Formula & Space group & Case & Theory & Remark & Atomic volume [A^3/atom] & measured \\
\hline
Ga₂SbBi & P4̄m2 & - & hybrid DFT (HSE06) & - & 30.4 & - \\
SnSiGe₂ & P4̄m2 & - & DFT (LDA) & - & 24.0 & - \\
Mo₃WNbTa & Pm & - & PET-OMat-S (machine-learned potential) & - & 16.6 & - \\
Mg₂SSe & R3̄m & - & PET-OMAD-S (machine-learned potential) & - & 18.8 & - \\
27R-silicon carbide & R3m & under uniaxial strain of -2% in the [0001] direction & Tersoff (force field) & - & 10.2 & unstrained SiC (27-layer polytype, R3m): volume 10.34 Å³/atom (diffraction) \\
CuRh₂Ge & Fm3̄m & - & SCAN & - & 12.9 & - \\
titanium trisulfide (TiS₃) & Cmcm & +1.5% (010) biaxial strain & PET-MAD-S 1.6+D3(BJ) (machine-learned potential) & - & 19.0 & unstrained TiS3 (P21/m): volume 18.12 Å³/atom (293 K, diffraction) \\
MnRb₂I₅Br & I4mm & - & DFT (LDA) & - & 34.7 & - \\
niobium oxide arsenate (NbAsO₅) & P4/n & - & DFT (PBEsol) & - & 12.6 & - \\
Cu₂Ag₂Ti₃Zr & I4mm & - & DFT (r2SCAN) & - & 16.3 & - \\
ReLi₂Br₅Cl & P1 & - & r²SCAN+rVV10 & not the ground state & 24.7 & - \\
AlGa₄ & C2/m & - & DFT (PBEsol) & - & 17.3 & - \\